RbAgTiCl6 in P312 was studied in r²SCAN+rVV10, where its calculated minimum direct energy gap equals 1.39 eV.
Within r²SCAN+rVV10, Te (tellurium) in R-3, rhombohedral is found to have a calculated minimum direct energy gap of 0.70 eV and a calculated energy gap including spin-orbit interaction of 0.57 eV. As measured, Te (P3121) has a band gap of 0.33 eV. As measured, Te (helical chains) has a band gap of 0.33 eV.
Within HSE06, Li3CuI4 in I-42m is found to have a calculated minimum direct energy gap of 4.41 eV, a calculated energy gap including spin-orbit interaction of 4.17 eV and a calculated direct gap E_g,dir with spin-orbit coupling included of 4.17 eV.
Within HSE06, NaCaRhCl6 in P-31c, trigonal is found to have a calculated minimum direct energy gap of 3.51 eV and a calculated energy gap including spin-orbit interaction of 3.49 eV.
Within HSE06, Ta2O5 in Cm is found to have a calculated minimum direct energy gap of 4.76 eV, a calculated energy gap including spin-orbit interaction of 4.63 eV and a calculated direct gap E_g,dir with spin-orbit coupling included of 4.71 eV. In experiments on Ta2O5 (Amm2), the band gap is 4.0 eV (powder, diffuse reflectance). In experiments on Ta2O5 (phase not stated), the band gap is 4.0 eV.
C18H34MgN4O14 in P-1, triclinic was studied in HSE06, where its calculated minimum direct energy gap equals 4.25 eV and its calculated energy gap including spin-orbit interaction equals 4.17 eV.
Rb2CaVCl6 in Fm-3m, cubic was studied in HSE06, where its calculated minimum direct energy gap equals 4.27 eV.
Within HSE06, C5H6ClN3 in P21/c is found to have a calculated minimum direct energy gap of 4.23 eV and a calculated energy gap including spin-orbit interaction of 4.22 eV.
CdGaCl3 in Pnma, orthorhombic was studied in r²SCAN+rVV10, where its calculated minimum direct energy gap equals 3.28 eV.
C16H26N2O7 in P1, triclinic was studied in HSE06, where its calculated minimum direct energy gap equals 5.42 eV and its calculated energy gap including spin-orbit interaction equals 5.39 eV.
BiMgF5 in P21/c, monoclinic was studied in HSE06, where its calculated minimum direct energy gap equals 6.50 eV, its calculated energy gap including spin-orbit interaction equals 5.88 eV and its calculated direct gap E_g,dir with spin-orbit coupling included equals 5.97 eV.
K2BaBe2H8 in R-3m was studied in HSE06, where its calculated minimum direct energy gap equals 5.46 eV and its calculated energy gap including spin-orbit interaction equals 5.13 eV.
Within r2SCAN, Sr2LaNbN4 in Pmn21, orthorhombic is found to have a calculated minimum direct energy gap of 2.11 eV.
Within HSE06, Ra2SbCl in R-3m, rhombohedral is found to have a calculated minimum direct energy gap of 1.62 eV, a calculated energy gap including spin-orbit interaction of 1.38 eV and a calculated direct gap E_g,dir with spin-orbit coupling included of 1.52 eV.
CeTaN2S in P4mm, tetragonal was studied in HSE06, where its calculated minimum direct energy gap equals 1.09 eV.
Within HSE06, CaCuF4 in I41/a, tetragonal is found to have a calculated minimum direct energy gap of 5.29 eV.
Within HSE06, KClO3 (potassium chlorate(V)) in Pnma, orthorhombic is found to have a calculated minimum direct energy gap of 7.34 eV and a calculated energy gap including spin-orbit interaction of 7.33 eV. In the lab, KClO3 (P21/m) shows a band gap of 8.0 eV (reflection and photoemission yield spectra).
Within HSE06, K4BaV6O18 in R3c is found to have a calculated minimum direct energy gap of 4.63 eV and a calculated energy gap including spin-orbit interaction of 4.62 eV.
Within GW (G₀W₀@r²SCAN), L-LiTa3O8 is found to have a calculated minimum direct energy gap of 5.71 eV, a QP weight at the VBM of 0.76, a Z(CBM) of 0.81, a calculated energy gap including spin-orbit interaction of 5.61 eV and a calculated direct gap E_g,dir with spin-orbit coupling included of 5.67 eV.
Within HSE06, KFe(HSO4)(SO4)·2H2O in P1, triclinic is found to have a calculated minimum direct energy gap of 4.29 eV.
CsAgHfSe3 in P21/m, monoclinic was studied in HSE06, where its calculated minimum direct energy gap equals 1.44 eV, its calculated energy gap including spin-orbit interaction equals 1.35 eV and its calculated direct gap E_g,dir with spin-orbit coupling included equals 1.41 eV.
Within HSE06, C8H12N2O4 in P-1, triclinic is found to have a calculated minimum direct energy gap of 4.70 eV and a calculated energy gap including spin-orbit interaction of 4.68 eV.
RbMgMnCl6 in C2, monoclinic was studied in HSE06, where its calculated minimum direct energy gap equals 1.90 eV.
RbBCl4 in P-421c, tetragonal was studied in HSE06, where its calculated minimum direct energy gap equals 7.06 eV and its calculated energy gap including spin-orbit interaction equals 7.05 eV.
Within r²SCAN+rVV10, BaLu2Te4 in Pnma is found to have a calculated minimum direct energy gap of 0.99 eV and a calculated energy gap including spin-orbit interaction of 0.76 eV.
Within HSE06, Ga2Te2Se in Cc, monoclinic is found to have a calculated minimum direct energy gap of 1.94 eV, a calculated energy gap including spin-orbit interaction of 1.70 eV and a calculated direct gap E_g,dir with spin-orbit coupling included of 1.70 eV. In the lab, Ga2Te2Se (defect zincblende with ordered vacancy planes, F-43m) shows a band gap of 1.22 eV (optical transmission and reflectance). In the lab, Ga2Te2Se (defect zincblende, vacancies without long-range order, F-43m) shows a band gap of 1.27 eV (optical transmission and reflectance).
Within HSE06, Ca2V3O8 in P63, hexagonal is found to have a calculated minimum direct energy gap of 3.13 eV.
Within r²SCAN+U, YbMn2SbO6 in P21/c, monoclinic is found to have a calculated minimum direct energy gap of 0.64 eV and a calculated energy gap including spin-orbit interaction of 0.59 eV.
Au3P11 in Cm was studied in HSE06, where its calculated minimum direct energy gap equals 1.49 eV, its calculated energy gap including spin-orbit interaction equals 1.06 eV and its calculated direct gap E_g,dir with spin-orbit coupling included equals 1.46 eV.
CoSb(PO4)2 in P-1, triclinic was studied in r²SCAN+U, where its calculated minimum direct energy gap equals 2.34 eV and its calculated energy gap including spin-orbit interaction equals 2.24 eV.
Rb3K3NiBr8 in R-3m, rhombohedral was studied in HSE06, where its calculated minimum direct energy gap equals 4.13 eV.
KSrFeBr5 in C2/c, monoclinic was studied in r²SCAN+U+rVV10, where its calculated minimum direct energy gap equals 2.95 eV.